Computed values

With GGA-PBEsol, we obtain for rhombohedral NiFe₂TiO₆ (R3) a bulk modulus of 217 GPa. Calculations on cubic Sc₃Ga (Pm3̄m) with GGA-PBEsol yield a volume of 20.2 Å³ per atom. With r2SCAN meta-GGA, we obtain for Cu3SeF8 (C222) a formation energy of -1.46 eV per atom. With PET-OMat-S (machine-learned potential), we obtain for orthorhombic Fe₂Co₃Ga (Cmmm) a volume of 11.7 Å³ per atom. With r2SCAN meta-GGA, we obtain for tetragonal Ru₂RhCo₄Ni (P4/mmm) (remark: doubtful) a volume of 12.3 Å³ per atom. With HSE06 hybrid DFT, we obtain for monoclinic AuTlI₄ (C2/m) (at 0.5 gigapascals) a volume of 41.5 Å³ per atom. With rev-vdW-DF2, we obtain for rhombohedral Ru₃Se₄ (R3̄m) a formation energy of 0.06 eV per atom. With AM05, we obtain for LaYAl2O6 (P4/mmm) a computed E_g^dir of 3.469 eV. Calculations on triclinic C₆H₁₆Cu₂N₂O₁₂ (P1̄) (at 1.5 gigapascals) with r2SCAN+D3(BJ) (remark: doubtful: two programs disagree under rVV10) yield a unit cell dimension a of 6.536 Å, a length of lattice vector c of 7.719 Å and a ΔV/V of -6.686 %. With MS2, we obtain for rhombohedral InTlF₆ (R3̄) (with the lattice vectors of InRhF₆) a computed bandgap of 3.28 eV. Calculations on trigonal PbMg₇S₆Se₂ (P3m1) with GGA-PBEsol yield a volume of 24.7 Å³ per atom. Calculations on Sr2TeSe2 (I4/mmm) (at 2 GPa) with r2SCAN meta-GGA yield a volume of 29.6 Å³ per atom. With HSE06 hybrid DFT, we obtain for monoclinic RbAlI₄O₁₂ (C2) a computed bandgap of 4.81 eV. Calculations on monoclinic SnGe₃Se₃Te (Pm) with rev-vdW-DF2 (remark: without LO-TO splitting) yield a highest optical phonon frequency at Γ of 208 1/cm. Calculations on hexagonal ScN (P6̄m2) with OFR2 yield a volume of 11.6 Å³ per atom. Measurements on ScN (Fm-3m) find a volume of 10.94 Å³/atom (diffraction). With DFT-LDA, we obtain for MoGeO2 (P3m1) a volume of 11.6 Å³ per atom.